Calculated properties

According to r2SCAN, Ca1 F6 Sr2 in #139 has a volume of 15.2 Å³ per atom.

According to HSE06, Bi1 Ru3 Sb5 in #31 has a calculated least direct gap of 0.84 eV.

At the HSE06+D3 level, Ge2As2S6ClF in P-1 shows an energy of formation of -0.55 eV per atom.

According to r2SCAN, the (210) surface of ZnBeSi2N4 in Pc has a surface energy of 2.29 J/m².

When P2O5 (amorphous) is measured, the optical gap is 8.6 eV (UV absorption edge). According to GW (G0W0 from r2SCAN), o'-P2O5 in Pnma has a calculated band gap of 9.36 eV.

At the DD-r2SCANH with spin-orbit coupling level, Al1 B2 In1 O6 in #148 shows an excess of the least direct gap over the band gap by DD-r2SCANH of 0.06 eV.

At the r2SCAN+rVV10 level, Ni1 Te3 in #12 shows a volume of 24.3 Å³ per atom.

According to r2SCAN, the (11-28) B1 Be1 Ti1 surface in #194 has a work function of 4.22 eV.

According to r2SCAN+rVV10, Sn4Se9 in C2/m has a density of 5.62 g/cm³ and a cohesive energy of 3.22 eV/atom.

At the r2SCAN level, the (1 0 0) As1 Bi1 O4 surface in #14 shows a surface energy of 0.46 J/m².

According to r2SCAN+rVV10, Ba5Ru2O9I2 in P63mc has a largest atomic moment of 1.40 μB, a magnetisation of 0.00 T and a lead of parallel spins over the best other order of -82 meV per magnetic atom.

At the HSE06 level, Cu2 Ru1 Se4 Si1 in #121 (remark: the magnetic order is undecided) shows a net moment of 0.00 μB per atom.

At the r2SCAN level, the (101) surface of SrMgSbF in P4/nmm shows a surface energy of 0.58 J/m².

In the lab, K3VO4 (I-42m) shows a volume of 17.82 Å³/atom (diffraction). According to r2SCAN, K3VO4 in Pnma has a volume of 17.4 Å³ per atom.

According to a hybrid's calculation of manganese's light (HSE06 ΔSCF on r2SCAN+U's structure, scaled to measurement), Be6 Mg4 O25 P6 in #195 has an energy of Mn²⁺'s emission of 2.45 eV.

At the r2SCAN level, the (10-14) In2 N1 Sc2 surface in #166 shows a surface energy of 0.91 J/m².